{"compound": "BaPr2MnO5", "space_group": "P4/mbm, #127", "method": "PBE+U", "mean atomic volume [Å3/atom]": 15.3}
{"compound": "delafossite CuScO2", "space_group": "R-3m", "method": "PBEsol", "compression modulus [GPa]": 149}
{"compound": "ordered Cd0.25Zn0.75Se0.75Te0.25", "space_group": "Cm, #8", "method": "MACE-MPA-0 (machine-learned potential)", "mean atomic volume [Å3/atom]": 26.8}
{"compound": "KLaRu2O6", "space_group": "P4/mmm, #123", "system": "applied [110]–[001] shear of +1.2%", "method": "AM05", "remark": "doubtful", "maximum spin magnetic moment on a single atom [μB]": 0.004}
{"compound": "YRh3C", "space_group": "Pm-3m, #221", "system": "+1.5% [111] uniaxial strain", "method": "LDA", "mean atomic volume [Å3/atom]": 13.9}
{"compound": "silicon(IV) oxide", "space_group": "Ima2, #46", "system": "+1% [100] uniaxial strain", "method": "non-SCC DFTB (tight binding)", "mean atomic volume [Å3/atom]": 16.7, "experiment": "unstrained SiO2 (P3121): volume 12.56 Å³/atom (diffraction)"}
{"compound": "RhCo", "space_group": "P3m1", "system": "+2.4% biaxial strain in the (0001) plane", "method": "PBEsol", "total magnetic moment per atom [μB per atom]": 0.86}
{"compound": "InGa4AlN6", "space_group": "Cm, #8", "method": "SevenNet-l3i5 (machine-learned potential)", "lowest optical-branch frequency at the BZ center (negative for an imaginary mode) [cm^-1]": 129.7}